DFT results

Crystal, Symmetry, Case, Theory, Result, lab value
AgHgAsS3, Cc, -, DFT (LDA), formation energy -0.24 eV/atom, -
B-niobium(V) oxide, -, -, DFT-PBEsol, calculated smallest direct gap 2.648 eV, "Nb2O5 (orthorhombic T-phase, Pbam): band gap 3.42 eV (powder, UV-vis spectroscopy)"
W2SSe3, No. 187, -3% uniaxial strain along [11-20], PBE+D3(BJ), lattice constant c 25.37 Å; density 9.357 g/cm³; mean distance to the nearest neighbour 2.480 Å; shortest distance from S to its first shell of neighbours 2.404 Å; longest distance from S to its first shell of neighbours 2.426 Å; mean transverse strain 0.468 %, -
YSc2InN4, No. 160, "-3.6% biaxial strain in the (0001) plane, other dimensions held", DFT-r2SCAN, hole mass (harmonic mean over directions) 0.411 m_e, -